Calculated properties

* CuSiS2Se (C2/m), +2.4% biaxial strain in the (001) plane: r2SCAN+rVV10 calculated energy gap 0.00 eV
* Li₅NBr₂ (Immm), under biaxial strain of +3% in the (001) plane: GLLB-SC calculated energy gap 4.76 eV
* Sr₂UCu₂S₅ (C2/m), +1% [001] uniaxial strain: DFT (LDA) calculated energy gap 0.00 eV
* CuBS₂ (I4̄2d), under biaxial strain of -0.8% in the (100) plane: vdW-DF-cx calculated energy gap 1.68 eV [measured: unstrained CuBS2 (I-42d): band gap 3.61 eV (powder, UV-Vis diffuse reflectance)]
* BeZn₃TeS₃ (Ima2): r2SCAN0 calculated energy gap 2.85 eV
* Co₃AgPt₂Sb₆ (R3̄): DFT-HSE06 calculated energy gap 0.00 eV
* ScPt₂Ga (P4/mmm): DFT-r2SCAN calculated energy gap 0.00 eV
* PtAu₂AgIn₂ (R3m), at 1.5 GPa: r2SCAN+SOC calculated energy gap 0.00 eV
* Zr3C2 (P4/mbm): DFT (LDA) calculated energy gap 0.00 eV
* Cr₃W₃Ge₂ (R32), same cell size and shape as V₃Cr₃Ge₂: DFT-HSE06 calculated energy gap 0.00 eV
* Fe₃Sn₂Ge (P6/mmm), ferromagnetic alignment: r2SCAN+SOC calculated energy gap 0.00 eV
* SnSb2O6 (C2/c), -0.8% biaxial strain in the (001) plane: M06-SX calculated energy gap 0.68 eV
* CsRb₃Pt₂Sb₄ (Amm2): HSEsol calculated energy gap 1.21 eV
* AgNCO (R3m): QSGW calculated energy gap 5.05 eV
* IrPt₄Ag₃ (P3m1): MS-B86bl calculated energy gap 0.00 eV
* HfSSe (P6₃mc), +1.5% [11̄00] uniaxial strain: GW (G0W0 from r2SCAN) calculated energy gap 1.76 eV